Formula; Symmetry; System; Functional; Remark; Result; lab value
Co3NiSi4; No. 146; +3% uniaxial strain along [1-100]; PBE; -; "lattice constant c 7.668 Å; density 6.484 g/cm³; mean distance to the nearest neighbour 2.329 Å; shortest distance from Si to its first shell of neighbours 2.315 Å; longest distance from Si to its first shell of neighbours 2.838 Å; mean transverse strain -0.805 %"; -
W6Mo; R-3; +1.5% biaxial strain in the (0001) plane; PBE; -; volume 16.4 Å³ per atom; -
2H-tungsten diselenide; -; -3.6% uniaxial strain along [0001], other dimensions held; optB88-vdW; -; "energy relative to the unstrained cell 5.011 meV/atom; uniaxial stress, positive in tension -2.276 GPa"; -
titanium nitride; -; -1.2% uniaxial strain along [111]; PBE; -; "lattice constant a 4.239 Å; density 5.396 g/cm³; mean distance to the nearest neighbour 2.120 Å; shortest distance from Ti to its first shell of neighbours 2.120 Å; longest distance from Ti to its first shell of neighbours 2.120 Å; mean transverse strain 0.307 %"; "unstrained TiN (face-centred cubic, Fm-3m): density = 5.43 g/cm³; unstrained TiN (fcc, Fm-3m): a = 4.246 Å"
Ti2MnFe; No. 123; +0.75% biaxial strain in the (001) plane; r2SCAN; doubtful; net moment 0.23 μB per atom; -
SnMoTe4; P2/m; -; PET-MAD-S 1.6 (machine-learned potential); doubtful: it includes the strain energy of another functional's geometry; energy of formation -0.12 eV per atom; -
GeSi3; No. 42; -1.5% uniaxial strain along [001]; Tersoff (force field); without LO-TO splitting; top optical phonon 554 cm⁻¹; Si0.75Ge0.25 (diamond-type random alloy, Fd-3m): highest zone-centre phonon = 502 cm⁻¹ (film, 300 K, Raman scattering)
HfGe3Si2N8; No. 6; -; PBEsol; -; theoretical band gap 2.34 eV; -